Computed values

Ga₂BP₃ [Imm2], biaxial ε∥ = +3%, (001) plane | GGA-PBEsol | lowest q = 0 optical phonon frequency ν_opt (minus sign if imaginary): 106.9 cm⁻¹
Ni [Fm-3m] | GGA-PBEsol | DOS within ~0.2 eV of EF: 1.627 states/eV per atom | mean Fermi speed: 2.935 10⁵ m/s | spin polarization P close to the Fermi level: -79.38 % | largest atomic spin magnetic moment: 0.679 Bohr magnetons; vs measured: ordered moment = 0.62 μB (for Ni, neutron scattering)